the calcium magnesium vanadium iodide CaMgVI6 (P312) (+2% biaxial strain parallel to (0001)) was studied in PBEsol+DMFT, where its maximum long-time d-shell magnetic moment in the paramagnetic phase equals 3.017 μB and its largest unscreened (instantaneous) d-shell local moment equals 3.098 μB. Within r²SCAN, the scandium hafnium vanadium phosphide ScHfV2P2 (I4mm) is found to have a minimum optical phonon frequency ω_min at the Γ point (imaginary modes negative) of 149.2 cm⁻¹. Within MACE-MPA-0 (machine-learned potential), the Mn-Au compound MnAu2 (I4/mmm) is found to have a minimum optical phonon frequency ω_min at the Γ point (imaginary modes negative) of 95.45 cm⁻¹. Experimentally, PbSe0.5Te0.5 (alloy, Fm-3m) has a band gap of 0.3 eV (300 K, optical gap). Within WC, Pb2SeTe (Pmm2) (remark: doubtful: the gap is so narrow that the bands may be crossed or inverted) is found to have a computed direct gap Eg,dir of 0.052 eV. NbZrCu2 (P4mm) was studied in r²SCAN, where its formation energy equals 0.0 eV/atom. Within GGA-PBEsol, the lithium mercury iodide LiHgI3 (C2/m) is found to have a polycrystalline transverse sound velocity of 1.099 km s⁻¹ and a θD from elastic constants of 112.5 K. the rubidium potassium copper selenide RbK2CuSe2 (I4/mmm) was studied in SCAN+rVV10, where its volume equals 37 Å³ per atom. Within HSE03, the Ti-Ag compound TiAg (Pmma) (-2.4% biaxial strain parallel to (010)) (remark: doubtful) is found to have a strain energy per atom of 10.68 meV atom⁻¹. SnGeSi2O8 (Cmm2) was studied in HSE06+BSE, where its refractive index at 589 nm including excitonic effects equals 1.916. Sc2MoZn5 (I4mm) was studied in LDA, where its density of electronic states g(E) within roughly 0.2 eV on either side of the Fermi level equals 0.780 states/eV per atom. the potassium copper telluride KCuTe (P-6m2) was studied in HSE, where its computed direct gap Eg,dir equals 1.700 eV. the hafnium scandium phosphide Hf3ScP4 (P3m1) was studied in HSE, where its volume equals 18 Å³ per atom. Within PET-OMAD-S (machine-learned potential), WTa3CN3 (Pm) is found to have an incompressibility of 328 GPa. the cesium lithium aluminum chloride Cs2LiAlCl6 (Fm-3m) (+2.25% equibiaxial strain in (111), other strain components zero) was studied in r²SCAN (remark: without LO-TO splitting), where its highest-frequency Γ mode without LO–TO splitting equals 321 cm⁻¹. Within r²SCAN, SnGe3C8 (P3m1) (remark: without LO-TO splitting) is found to have a highest-frequency Γ mode without LO–TO splitting of 1187 cm⁻¹. Within GGA-PBEsol, CaLaPTe (R3m) is found to have an incompressibility of 55 GPa. Within GGA-PBEsol, the tungsten aluminum oxide WAlO4 (Cmmm) is found to have an incompressibility of 254 GPa. the indium aluminum phosphide InAl3P4 (P3m1) (+4.5% shear deformation between [0001] and [1-100]) was studied in GGA-PBEsol, where its strain energy per atom equals 4.447 meV atom⁻¹ and its stress in shear equals 1.463 GPa. ZnAlPS (R3m) was studied in SCAN, where its volume equals 20 Å³ per atom. NiP2O6 (C2/m) was studied in GGA-PBEsol, where its maximum spin magnetic moment on a single atom equals 1.615 μB. Experimentally, SrO2 (I4/mmm) has a density of 4.78 g/cm³. Within GGA-PBEsol, the strontium oxide SrO2 (Cmcm) is found to have a crystallographic density Dx of 3.889 g/cc, a ⟨dNN⟩ of 1.817 Å, a cell length a of 5.158 Å, a b lattice parameter of 8.150 Å, a unit-cell edge length c of 4.859 Å and a mean Sr-site bond distance (CN = 8) of 2.525 Å. Within GGA-PBEsol, W2Nb2CN (I-4m2) is found to have an elastic stiffness constant C33 of 455.5 GPa, an elastic stiffness constant C44 of 145.2 GPa, a Drude ħω_p (rms average over x, y and z) of 4.624 eV, a bare in-plane plasma frequency ωp,ab of 4.816 eV, a c-axis unscreened plasma energy of 4.214 eV and a direction-averaged ρλ of 11.85 10⁻¹⁶ Ω m². Within SevenNet-l3i5 (machine-learned potential), CdB2O4 (Cccm) (remark: without LO-TO splitting) is found to have a highest-frequency Γ mode without LO–TO splitting of 1109 cm⁻¹. TiSiO4 (F-43m) was studied in HSE, where its computed band gap equals 5.9 eV. GeSn4C (Cm) was studied in r²SCAN, where its cell length a equals 13.77 Å, its b lattice parameter equals 4.132 Å, its unit-cell edge length c equals 5.988 Å, its crystallographic density Dx equals 6.016 g/cc, its ⟨dNN⟩ equals 2.306 Å and its lattice parameter β (conventional cell) equals 115.0 °. AlB2-type Zn2Sc was studied in GGA-PBEsol, where its direction-averaged ρλ equals 9.093 10⁻¹⁶ Ω m², its ρ0λ within the basal plane equals 11.55 10⁻¹⁶ Ω m², its (ρλ)_c equals 6.378 10⁻¹⁶ Ω m², its νH equals 0.231, its longitudinal acoustic velocity (polycrystalline average) equals 5.289 km s⁻¹ and its polycrystalline transverse sound velocity equals 3.130 km s⁻¹. Within GGA-PBEsol, the mercury zinc telluride HgZn2Te3 (C2221) is found to have a volume of 30 Å³ per atom. Within SevenNet-l3i5 (machine-learned potential), the Hf-Ti-Zn compound HfTiZn4 (Pmmm) is found to have a formation energy of -0.3 eV/atom. Within DD-RSH-CAM, Mg2SiGeSb4 (I-4) is found to have a computed band gap of 1.0 eV. Experimentally, unstrained InCa2SbO6 (P21/c) has a band gap of 4.5 eV (powder, diffuse reflectance). InCa2SbO6 (C2/m) (+1.6% biaxial strain parallel to (100)) was studied in HSE, where its computed band gap equals 3.7 eV. Zr3Ti3Si2P (P-62m) was studied in GGA-PBEsol, where its volume equals 17 Å³ per atom. Measurements on HfS2 (C6) at ambient pressure find a band gap of 1.96 eV (indirect). the hafnium sulfide HfS2 (R-3m) (pressure: 1 GPa) was studied in r2SCAN+D3(BJ), where its computed band gap equals 1.1 eV.